Compound	Symmetry	Case	experimental value	Method	Result
Cu2Al2TeS3	C2	point defect Br_i	-	the study of a defect in HSE06 (with r2SCAN's lattice and size correction)	donor ionisation energy E_C − E_D calculated with HSE06 1.86 eV; acceptor transition level of the defect above the valence band maximum (HSE06) 0.58 eV; ionisation energy of the defect's deepest level with respect to the nearer band edge (HSE06) 0.58 eV
InAsSe3	R3m	-	-	r2SCAN+rVV10	magnetic moment per atom 0.00 Bohr magnetons per atom
CeZn5	P6/mmm	-	-	r2SCAN+rVV10	degree of elongation of the equilibrium particle shape 1.16; flatness of the Wulff polyhedron 1; fraction of the Wulff shape covered by the predominant {hkl} family 38 %; mean surface energy of the equilibrium morphology 1.37 J/m^2; energy of formation of a 5 nm nanocrystal -0.120 eV/atom; sphericity of the equilibrium crystal shape 0.96
MgHg2	I4/mmm	-	volume = 21.60 Å³/atom (diffraction)	DFT-r2SCAN	atomic volume 21.7 Å³/atom
TiPd5Ge	P4/mmm	-	-	DFT-r2SCAN	formation energy from the elements -0.61 eV/atom
LaSnO	P4/nmm	(101) surface	-	r2SCAN+rVV10	electron work function 3.32 eV
Li3YNi8	R3m	(10-11) surface plane	-	DFT-r2SCAN	surface energy per unit area 1.73 J/m^2
AuGe15Te8Se8	P1	-	-	DFT-r2SCAN	atomic volume 26.3 Å³/atom
Pb31WSe32	Fmm2	-	-	r2SCAN+rVV10	magnetic moment per atom 0.05 Bohr magnetons per atom
Ni14Pd2Si16C	P1	no spin	-	DFT-r2SCAN	atomic volume 12.2 Å³/atom
tetragonal Gd2Mo3O12	-	-	-	DFT-r2SCAN	formation energy from the elements -2.69 eV/atom
NiRhSb6	C2/m	-	-	DFT-r2SCAN	formation energy from the elements -0.27 eV/atom